First-principles data

vdW-DF3-opt2 run on half-Heusler lithium zinc phosphide finished: calculated smallest valence-to-conduction band separation at the same k-point = 1.53 eV
vdW-DF3-opt2 run on RbPb2Br5 (#140) finished: ΔE_f = -1.2 eV per atom
PBE0 run on NaSc(SeO3)2 (#62), single point on the r2SCAN geometry finished: calculated smallest valence-to-conduction band separation at the same k-point = 6.20 eV; vs experiment: optical gap = 5.5 eV (298 K, UV-vis diffuse reflectance)
HSE06 run on tetragonal LaOCl (P4/nmm) finished: mean atomic volume = 20 A^3/atom; vs experiment: volume = 19.46 Å³/atom (diffraction)
SCAN run on AlB2-type vanadium diboride (#191) finished: stiffness matrix element C33 = 519 GPa, stiffness matrix element C44 = 231 GPa, stiffness matrix element C66 = 304 GPa
r2SCAN run on thallium titanyl phosphate (#33), after r2SCAN+rVV10 structural relaxation finished: ε_inf = 4.26
HSE06+D3 run on triclinic thallium antimony disulfide finished: ΔE_f = -0.4 eV per atom
optB86b-vdW run on CsDyZnTe3 (#63) (remark: 4f levels left out) finished: calculated band gap = 1.3 eV; vs experiment: band gap = 2.12 eV (orthorhombic, approximate)
LC-ωPBE run on BaSn2S5 (#56), after r2SCAN+rVV10 structural relaxation finished: calculated smallest valence-to-conduction band separation at the same k-point = 7.35 eV
HSE06 run on CsYTe3O8 (#148), single point on the r2SCAN geometry finished: calculated band gap = 4.7 eV
r2SCAN+D3 run on marcasite-type ruthenium diantimonide finished: a-axis lattice constant = 5.955 Å, cell parameter along the b axis = 6.683 Å, cell parameter along the c axis = 3.190 Å; vs experiment: a = 5.951, b = 6.674, c = 3.179 Å (X-ray diffraction, on the paper's own axes)
LAK run on lanthanum hafnium oxide pyrochlore (remark: without LO-TO splitting) finished: highest Γ-point phonon frequency = 757 1/cm; vs experiment: highest zone-centre phonon = 755 cm⁻¹ (pyrochlore, powder, highest Raman-active mode, F2g, Raman spectroscopy)
rev-vdW-DF2 run on mercury thiochromite (#227) (remark: without LO-TO splitting) finished: highest Γ-point phonon frequency = 370 1/cm
PET-MAD (a learned potential that was trained on r2SCAN), at its own relaxed structure and not DFT's run on ScRh3 (Pm-3m) finished: ΔE_f = -0.6 eV per atom; vs experiment: formation enthalpy = -207 kJ/mol (give or take 0.015, by direct synthesis calorimetry)
vdW-DF2 run on schreibersite (triiron phosphide) finished: Fe spin moment = 2.30 μ_B; vs experiment: ordered moment = 1.25 μB (Fe3P type, for Fe, Fe(III) site, neutron diffraction)
vdW-DF2 run on skutterudite cobalt triarsenide (#204) finished: aggregate shear modulus = 65.6 GPa, effective isotropic Young modulus Y = 155 GPa, effective isotropic Poisson ratio = 0.181, stiffness matrix element C11 = 179 GPa, stiffness matrix element C12 = 31.9 GPa, stiffness matrix element C13 = 31.9 GPa
vdW-DF2 run on NaCl-type barium monoselenide finished: ΔE_f = -2.2 eV per atom; vs experiment: formation enthalpy = -89 kcal/mol, or -1.93 eV/atom (298.15 K)
PBE+D3 run on orthorhombic lanthanum indium oxide finished: calculated band gap = 2.9 eV
HSEsol run on pentavanadium trisilicide (#140) finished: ΔE_f = -0.7 eV per atom; vs experiment: formation enthalpy = -395 kJ/mol, or -0.512 eV/atom
r2SCAN run on ceria (cerium(IV) oxide) (#225) finished: ΔE_f = -3.7 eV per atom; vs experiment: formation enthalpy = -1088.7 kJ/mol, or -3.7612 eV/atom (cerianite, 298.15 K)
r2SCAN run on La3Si2 (#127) finished: cohesive energy = 4.93 eV per atom
MACE-MPA-0 (a learned potential that was trained on PBE), at its own relaxed structure and not DFT's run on erbium(III) chloride (#12) finished: ΔE_f = -2.3 eV per atom; vs experiment: formation enthalpy = -970 kJ/mol (298 K)
revPBE+D3 run on isoferroplatinum (FePt3) finished: mean atomic volume = 14 A^3/atom; vs experiment: volume = 14.42 Å³/atom (diffraction)
vdW-DF-cx run on chalcostibite copper antimony disulphide finished: mean atomic volume = 20 A^3/atom; vs experiment: volume = 20.69 Å³/atom (diffraction)
PBE+D3 run on Tl2TeBr6 (#128) (remark: D3 may have made this false) finished: a-axis lattice constant = 7.583 Å, cell parameter along the c axis = 10.796 Å; vs experiment: a = 7.468 Å (X-ray powder diffraction)
HSE06+D3 run on rock salt rubidium iodide (#225) finished: calculated band gap = 5.0 eV; vs experiment: band gap = 6.24 eV (from Wannier series limit, n=1 and 2 lines, optical exciton series)
HSEsol run on LuIr2 (Fd-3m) finished: mean atomic volume = 17 A^3/atom; vs experiment: volume = 17.18 Å³/atom (diffraction)
HSEsol run on sillenite-type Bi12TiO20 finished: mean atomic volume = 16 A^3/atom; vs experiment: volume = 16.09 Å³/atom (293 K, diffraction)
BLYP run on titanium trisulphide (#11) (remark: it relaxed far from the starting structure) finished: ω_max(Γ) with LO-TO splitting = 530 1/cm
PBE0 run on CsCl-type thallous bromide finished: stiffness matrix element C33 = 38.2 GPa, stiffness matrix element C44 = 6.3 GPa, stiffness matrix element C66 = 6.3 GPa; vs experiment: C44 = 7.56 GPa (cubic, single crystal, 293 K)
r2SCAN+rVV10, with HSE06's ε∞ run on barium nickel tantalate (#164) finished: static relative permittivity = 24; vs experiment: static permittivity = 23 (perovskite, ceramic, microwave, about 7 GHz)
HSEsol run on MgAgAs-type ErPdSb finished: mean atomic volume = 22 A^3/atom